Calculated properties

Formula & Space group & System & Theory & Remark & Result & experiment \\
\hline
MnSn & Pnma & (001) face & r²SCAN & - & surface energy 0.7 J/m² & - \\
chalcopyrite CdSiAs2 & I-42d & - & HSE06 with spin-orbit coupling where it matters, at 300 K & - & density-of-states mass of the holes in HSE06 0.29 mₑ & - \\
NbP$_{2}$ (niobium diphosphide) & C2/m & - & r²SCAN & - & shear modulus 111 GPa; Young's modulus 271 GPa & - \\
LuY2Ni & Pnma & (010) surface & r²SCAN & on (010), next to Y & barrier to splitting gaseous CH4 in r2SCAN 0.52 eV; barrier to splitting adsorbed CH4 in r2SCAN 0.67 eV; transition-state energy for splitting CH4 in r2SCAN 0.52 eV & - \\
TlGaTe$_{2}$ (thallium gallium telluride) & I$\bar{4}$2d & - & r2SCAN+rVV10 & - & density 6.57 g/cm³; energy above competing phases 86 meV/atom; cohesive energy 2.96 eV/atom & - \\
Ag31Au(SO4)8Te8 & R3 & - & r2SCANh & - & formation energy -0.8 eV per atom & - \\
Ta$_{14}$HgTe$_{2}$Se$_{2}$ & P$\bar{4}$m2 & - & r2SCAN+rVV10 & - & mean surface energy of the equilibrium shape 0.49 J/m²; share of the equilibrium shape on its main form of face 81 %; flatness of the equilibrium shape 8.32; elongation of the equilibrium shape 1; sphericity of the equilibrium shape 0.48 & - \\
Ba2Y2Bi3 & R-3m & - & r2SCAN+rVV10 & - & formation energy -1.0 eV per atom & - \\
NaTa$_{2}$Sb & P4/nmm & - & a learned potential, on slabs that it relaxed and DFT didn't & - & mean surface energy of the equilibrium shape, from slabs that a learned potential relaxed and DFT didn't 0.59 J/m²; share of the equilibrium shape on its main form of face, from slabs that a learned potential relaxed and DFT didn't 64 %; flatness of the equilibrium shape, from slabs that a learned potential relaxed and DFT didn't 3.5; elongation of the equilibrium shape, from slabs that a learned potential relaxed and DFT didn't 1; sphericity of the equilibrium shape, from slabs that a learned potential relaxed and DFT didn't 0.69 & - \\
Ti$_{2}$TaN$_{3}$ & Immm & - & r²SCAN & - & shear modulus 186 GPa; Young's modulus 466 GPa & - \\
Pt$_{16}$O$_{31}$ & Pm & without spin polarization & r2SCAN+rVV10 & - & density 11.87 g/cm³; cohesive energy 4.59 eV/atom & - \\
Hg2CdZnS4 & Cm & - & r²SCAN & - & bulk modulus 63 GPa & - \\
Ni$_{2}$Pd$_{4}$Cu$_{3}$In$_{3}$ & P$\bar{1}$ & (221) face, without spin polarization & r²SCAN & - & work function 4.6 eV & - \\
Li$_{6}$Nb$_{5}$WOF$_{35}$ & P1 & (001) face & r2SCAN+rVV10 & from the mean of two unlike faces & semilocal ionisation energy 10.08 eV; semilocal electron affinity 5.48 eV & - \\
Pd2Pt2Cu5Au11 & C2/m & - & r²SCAN & - & volume 16 Å³ per atom & - \\
Cd11Zn4InPTe15 & Cm & (001) surface & r²SCAN & - & surface energy 0.3 J/m² & - \\
WMoSe$_{2}$S$_{2}$ & P$\bar{6}$m2 & - & HSE06 & - & calculated band gap 1.2 eV & WMoSe2S2 (alloy, P63/mmc): optical gap = 1.74 eV (nanostructure, UV-Vis absorbance) \\
KVN$_{2}$ & C2/c & - & r²SCAN & - & volume 17 Å³ per atom & - \\
Ba5Nb2O9(O2) & Cmcm & (111) surface & r²SCAN & perhaps lowered by a distortion & surface energy 0.8 J/m² & - \\
K$_{3}$PtO$_{4}$ & Pnnm & - & r²SCAN & the crystal is unstable & energy to give off O2 -0.37 eV per molecule & - \\
PdGaSn & F$\bar{4}$3m & - & r²SCAN & - & bulk modulus 96 GPa & - \\
Sr$_{2}$MgPt$_{2}$ & Immm & (112) face & r²SCAN & - & surface energy 0.8 J/m² & - \\
MnNi & P2$_{1}$/m & - & r²SCAN & - & largest atomic moment 3.77 μB; magnetisation 0.00 T; size of the spin polarisation at Fermi level 0.00 %; lead of parallel spins over the best other order -5 meV per magnetic atom & - \\
AlS (aluminum monosulfide) & R3m & - & rev-vdW-DF2 & - & barrier to sliding 1.14 meV/Å²; barrier to sliding, at the harder gap if there are two 1.14 meV/Å² & - \\
half-Heusler NbCoGe & - & - & r²SCAN & - & density 8.18 g/cm³; energy above competing phases -186 meV/atom; cohesive energy 5.51 eV/atom & - \\
La$_{3}$Cu$_{4}$Sn$_{4}$ & Immm & (011) face & r²SCAN & - & work function 3.6 eV & - \\
KSc(CO$_{3}$)$_{2}$ & R$\bar{3}$ & (0001) face & r²SCAN & may be polar & surface energy 1.1 J/m² & - \\
Zn$_{3}$CoMn$_{3}$O$_{7}$ & P6$_{3}$ & - & r²SCAN & - & density 5.13 g/cm³; energy above competing phases 86 meV/atom; cohesive energy 4.42 eV/atom & - \\
Hf$_{3}$Tl$_{2}$C$_{2}$ & R$\bar{3}$m & (0001) face & r²SCAN & - & work function 4.3 eV & - \\
Cs$_{2}$SnTe$_{3}$ & C2/m & $\mathrm{V_{Te}}$ (q = 0) center & HSE06+D3 & - & change of the net moment by a vacancy 0.00 μB & - \\
CrVTeO$_{6}$ & P4$_{2}$nm & - & r2SCAN+U & - & formation energy -2.0 eV per atom & - \\
thortveitite-type magnesium pyrophosphate & - & without spin polarization & r2SCAN+U & - & formation energy -2.9 eV per atom & - \\